PET-OMAD-S+D3(BJ) (machine-learned potential) run on titanium(IV) oxide (C2/c) finished: average volume per atom = 23.9 Å³ per atom; vs measured: TiO2 (P42/mnm): volume 10.40 Å³/atom (diffraction)
GFN1-xTB (tight binding) run on Pb4SSe3 (Imma) (remark: doubtful: the cells may differ in a second way, such as a distortion that only some of them made, so their differences needn't come from the stated change) finished: average volume per atom = 25.3 Å³ per atom
DFT (LDA) run on 2H delafossite copper(I) gallium oxide finished: average volume per atom = 10.7 Å³ per atom; vs measured: CuGaO2 (R-3m): volume 11.32 Å³/atom (diffraction)
DFT-PBEsol run on ScGaO3 (C2/c) finished: directionally averaged hole effective mass (harmonic mean) = 2.440 m_0
rSCAN run on BaSrMn2O6 (P-6m2), [1-100] axis strained uniaxially by -2.4% (remark: not the ground state) finished: max. atomic spin moment m_s = 2.782 μ_B
SevenNet-l3i5 (machine-learned potential) run on PdNi (Pmmn) finished: softest optical mode frequency at q = 0 (negative if unstable) = 109.1 1/cm
PW91 run on W2Se3S, atomically thin sheet, +1% equibiaxial in-plane strain (remark: doubtful) finished: E_vac − E_CBM = 3.71 eV
PET-OMat-S (machine-learned potential) run on NaSmS2 (P4/mmm), (001) plane strained biaxially by -0.8% finished: average volume per atom = 22.7 Å³ per atom
DFT-PBE run on GaSn (Imm2), (001) plane strained biaxially by +2% finished: average volume per atom = 24.4 Å³ per atom
MACE-MPA-0 (machine-learned potential) run on NaBiRu2O6 (P4mm) finished: formation energy from the elements = -1.18 eV atom⁻¹
DFT-PBE run on SnGe7Si2 (R3m), (0001) plane strained biaxially by +1.5% finished: a-axis lattice constant = 4.150 Å, lattice parameter c = 49.91 Å, calculated density = 4.572 g/cm3, average nearest-neighbor distance = 2.483 Å, shortest bond length from Si to its first coordination sphere = 2.428 Å, maximum first-shell Si–neighbour separation r_max = 2.509 Å
DFT (LDA) run on GeSi2N4 (Pm), [010] axis strained uniaxially by -2% finished: maximum first-shell Si–neighbour separation r_max = 1.765 Å, average strain perpendicular to the loading direction = 0.415 %
DFT-PBEsol run on Ba2SrTi3O9 (Cmmm), at p = 10 GPa finished: average volume per atom = 11.7 Å³ per atom
hybrid DFT (HSE06) run on HfSnSe4 (P-3m1) finished: calculated E_gap = 0.94 eV
DFT (LDA) run on hexagonal CoNiP (remark: doubtful) finished: density of electronic states g(E) within roughly 0.2 eV on either side of the Fermi level = 0.589 states/eV per atom
PET-OMat-S+D3(BJ) (machine-learned potential) run on calcium titanium trioxide (Pm-3m), cell parameters taken from SrTiO3 finished: softest optical mode frequency at q = 0 (negative if unstable) = -162.6 1/cm
PBE+D3(BJ) run on Zn2Ga2Te5 (P-3m1) finished: formation energy from the elements = -0.18 eV atom⁻¹
MACE-MPA-0 (machine-learned potential) run on ZnNi2O4 spinel, (111) plane strained biaxially by +2.4% finished: average volume per atom = 10.5 Å³ per atom
PET-OMat-S (machine-learned potential) run on AlMoCo4 (F-43m) finished: average volume per atom = 11.8 Å³ per atom
PBEsol+D3(BJ) run on In3GaP4 (P-43m) finished: Poisson's ratio (Voigt–Reuss–Hill average) = 0.292, Vickers hardness predicted by an empirical model = 5.378 GPa, polycrystalline longitudinal sound velocity = 5.078 km/s, transverse elastic wave velocity in the polycrystal = 2.754 km/s, elastic Debye temperature θ_D = 318.1 K
DFT-PBEsol run on Nb2O5 (Pmmn) finished: formation energy from the elements = -2.76 eV atom⁻¹; vs measured: Nb2O5 (high-temperature form, P2/m): formation enthalpy -454 kcal/mol (298 K)
DFT-PBEsol run on Ga2AlN3 (P3m1), at p = 6 GPa finished: directionally averaged hole effective mass (harmonic mean) = 0.630 m_0
DFT-PBEsol run on Hf4TiTa5Si6 (P3) finished: formation energy from the elements = -0.68 eV atom⁻¹
PBE0@PBE run on 3R-tungsten(IV) sulfide, (0001) biaxial strain, ε_∥ = -4.5%, ε_⊥ = 0 finished: calculated minimum direct band gap = 3.366 eV; vs measured: unstrained WS2 (3R, R3m): smallest direct gap 2.06 eV (77 K, A exciton transition energy, exciton binding not added)
PBE+D3(BJ) run on germanium disulphide (Pa-3) finished: density of electronic states g(E) within roughly 0.4 eV on either side of the Fermi level = 0.402 states/eV per atom, relative energy vs. the I-42d polymorph = 308.4 meV atom⁻¹
DFT (r2SCAN) run on HfVO4 (Pmc21), +1% uniaxial strain along [001], other dimensions held finished: calculated E_gap = 0.00 eV
DFT-PBE run on Ga2AlAs3 (Imm2), cell parameters taken from Ga2AlP3 finished: average nearest-neighbor distance = 2.382 Å, average As-site bond length (4 nearest neighbors) = 2.384 Å
DFT-PBEsol run on CdMg4O5 (I-4m2), (001) plane strained biaxially by -1.6% finished: softest optical mode frequency at q = 0 (negative if unstable) = 71.18 1/cm, relative permittivity ε_r (electronic contribution, averaged over directions) = 3.557, polarization-averaged long-wavelength refractive index = 1.886
DFT (r2SCAN) run on Ti2MoIrSi4 (Pm) finished: calculated E_gap = 0.00 eV
PET-OMAD-S (machine-learned potential) run on ScGa2BN4 (Pm) finished: formation energy from the elements = -0.84 eV atom⁻¹
PBE0 run on boron nitride (Fmm2), [010] axis strained uniaxially by -2% finished: calculated E_gap = 5.33 eV; vs measured: unstrained BN (hexagonal, P63/mmc): band gap 6.4 eV (approximate)
DFT-PBE run on NbMo (Cmmm), +3% biaxial strain in the (100) plane finished: density of electronic states g(E) within roughly 0.2 eV on either side of the Fermi level = 0.719 states/eV per atom, mean magnitude of the group velocity on the Fermi surface = 6.613 10⁵ m/s, strain-induced change in total energy = 35.77 meV atom⁻¹, average in-plane normal stress (+ tensile, − compressive) = 10.65 GPa